Calculated properties

1. tetragonal YCo2Sb2 (I4/mmm, tetragonal): GGA-PBEsol V/N 19 Å³ per atom
2. La6LuSe8 (Fm-3m): MS-PBEl V/N 30 Å³ per atom
3. triclinic C34H42N6NiS4 (P-1, triclinic), pressurized to 1.5 GPa: HSE06+D3(BJ) (remark: doubtful: the cell isn't fully relaxed) V/N 9 Å³ per atom; vs experiment: C34H42N6NiS4 (P-1) at ambient pressure: volume 10.96 Å³/atom (296 K, diffraction)
4. cubic Ge (Ia-3, cubic): Tersoff (force field) (remark: without LO-TO splitting) highest phonon wavenumber at q = 0 (without LO–TO splitting) 300 cm^-1; vs experiment: Ge (diamond, Fd-3m): highest zone-centre phonon 300.7 cm⁻¹ (single crystal, 298 K, Raman scattering)
5. rhombohedral AuVS2 (R-3m, rhombohedral), pressurized to 20 GPa: WC DOS near EF (about ±0.2 eV) 0.350 states/eV per atom, mean carrier speed at the Fermi energy 4.172 10⁵ m/s
6. tetragonal SrCuSe2 (P4/mmm, tetragonal): LDA (remark: doubtful: it includes the strain energy of another functional's geometry) formation enthalpy -1.0 eV per atom
7. triclinic C7H8O2Te (P-1, triclinic): rVV10 electron effective mass m* 2.17 mₑ
8. orthorhombic Zr6FeCd5 (Immm, orthorhombic), pressurized to 6 GPa: GGA-PBEsol DOS near EF (about ±0.4 eV) 0.744 states/eV per atom
9. orthorhombic AlB3N2As2 (Pmm2, orthorhombic): PET-MAD-S 1.6+D3(BJ) (machine-learned potential) (remark: without LO-TO splitting) highest phonon wavenumber at q = 0 (without LO–TO splitting) 1145 cm^-1
10. tetragonal Zr2Si (I4/mcm, tetragonal), -1.2% uniaxial deformation along [110]: CHGNet 0.3.0 (machine-learned potential) strain energy Es 0.919 meV/atom, axial stress under uniaxial loading (tensile positive) -1.193 GPa
11. tetragonal Pd6InSb (P4/mmm, tetragonal): r²SCAN formation enthalpy -0.5 eV per atom
12. monoclinic Mg2TaN3 (C2/c, monoclinic): HSE smallest first-neighbour distance of nitrogen 1.914 angstrom, largest N–ligand distance in the first coordination shell 2.229 angstrom